Simulation summary

Within SG4, a film, in (100) orientation, of SrPd₄Si₄ (approximately 8 Å thick, indexed in the ordered unit cell, with Cu on the outermost Pd sites) is found to have a N(E) within ~0.2 eV of EF of 0.324 states/eV per atom.

Within HSE12s, LuFeO₃ orthoferrite is found to have a highest spin moment of any atom of 4.288 Bohr magnetons. In experiments on LuFeO3 (P63cm), the ordered moment is 2.84 μB (for Fe, at 6 K, by neutron diffraction, on a bulk sol-gel sample).

Within GGA-PBEsol, a (100) slab of CdHg₄STe₄ (space group Imm2) (6.8 Å thick film) is found to have an electron affinity of 4.14 eV.

A (100) slab of YWN₃ (space group Ama2) (7.5 Å thick film) was studied in r²SCAN, where its ionization potential equals 4.63 eV.